When SnSi2Ge3 [P3m1] (+1% biaxial strain in the (0001) plane) is calculated with DFT (LDA), the electronic DOS in a window of about ±0.2 eV centered on the Fermi energy is 0.048 states/eV per atom.
When monoclinic Y2TaNbO8 [C2, #5] (+1.5% uniaxial strain along [010]) is calculated with PW91, the computed smallest valence-to-conduction band gap at the same k-point is 3.801 eV.
When Mg2TlZn [F-43m] is calculated with PET-MAD-S 1.6 (machine-learned potential), the lowest zone-center optical phonon frequency (negative if imaginary) is 70.79 cm^-1.
When Zr4CrC2N3 [I4/mmm] is calculated with DFT-PBEsol, the formation energy is -1.26 eV/atom.
When rhombohedral Co3InO6 [R3, #146] (on the lattice of Ti3InO6) is calculated with DFT-PBEsol, the magnetization M is 0.37 Bohr magnetons per atom.
When monoclinic Li2CuO2 (lithium cuprate) [C2/c, #15] (-0.5% uniaxial strain along [100]) is calculated with DFT-PBEsol, the V/N is 10.2 Å3/atom. Experimentally, unstrained Li2CuO2 (Immm) has a volume of 9.80 Å³/atom (diffraction).
When orthorhombic CrAl2B2 [Imm2, #44] is calculated with PBE+rVV10L (remark: doubtful: it includes the strain energy of another functional's geometry), the formation energy is 0.09 eV/atom.
We ran HSEsol on hexagonal ScAl2N3 [P63mc, #186] (+1.12% shear strain between [1-100] and [11-20]) and found that its computed band-gap energy is 4.48 eV.